First-principles data

compound; space group; functional; atomic volume [Å^3/atom]; experiment
yttrium magnesium zirconium sulfide (Y₂MgZrS₆); P2₁/c; r²SCAN+rVV10; 21; -
CdGe₆Te₇; R3; r²SCAN; 28; -
LiGaGe₂N₄; I4̄2m; HSE06; 11; -
rubidium ruthenium rhenium telluride (Rb₂Ru₂Re₄Te₁₁); C2/c; r²SCAN; 30; -
ScWC; F-43m; r²SCAN; 14; -
potassium tantalum oxide (K₂Ta₂O₅); P4₂/mmc; r²SCAN; 14; -
LiSnBi₃ intermetallic; R3m; r²SCAN; 31; -
Zr₃GeO; Cmcm; r²SCAN; 17; -
Rh11VO18; P3; r²SCAN+U; 11; -
cesium calcium hydride (Cs₂CaH₄); I4/mmm; r²SCAN; 23; -
C40 TiSi₂; P6₂22; r²SCAN; 14; TiSi2 (Fddd): volume = 14.14 Å³/atom (diffraction)
zirconium tin oxide (ZrSnO₄); Pc; r²SCAN; 12; -
magnesium cadmium zinc antimonide (MgCd₂ZnSb₄); P2₁; HSE06; 28; -
barium calcium iron nitride (BaCaFe₂N₂); P4̄m2; r²SCAN; 18; -
Ruddlesden-Popper SrLa2Al2O7; I4/mmm; HSE06; 12; -
HfP₂O₇; P2₁; r²SCAN; 15; -
Sr₄GeSiB₄O₁₄; P1; r²SCAN; 12; -
BaGeSi; P3m1; r²SCAN; 31; -
tin selenide (SnSe); P2₁/m; HSE06; 27; SnSe (Fm-3m): volume = 27.27 Å³/atom (diffraction)
CsBaSb; P-62m; r²SCAN; 48; -
Na₃Li₃Sb₂F₁₂; Ia3̄d; rev-vdW-DF2; 14; -
lithium gallium tin antimonide (LiGa₂SnSb); R3m; r²SCAN+rVV10; 24; -
actinium cobalt carbide (AcCoC₂); P4₁; r²SCAN; 15; -
Y₃SbTe₂; Immm; r²SCAN+rVV10; 29; -
LaNF; C2/m; r²SCAN; 15; -
copper mercury tin selenide (Cu₂HgSnSe₄); P4̄2m; r²SCAN+rVV10; 24; Cu2HgSnSe4 (I-42m): volume = 24.25 Å³/atom (diffraction)
BeGeP₂; Pna2₁; r²SCAN; 17; -
neodymium tungsten chromium boride (Nd₃WCr₂B₁₂); Cmmm; r²SCAN; 11; -
erbium ruthenium silicide (ErRu₂Si₂); I4/mmm; r²SCAN; 16; volume = 15.91 Å³/atom (diffraction)
BiP₂O₆; Ccce; r²SCAN+rVV10; 16; -
In2AlSb3; I-4m2; r²SCAN+rVV10; 33; -
CdGa26P26S; R3m; r²SCANh; 20; -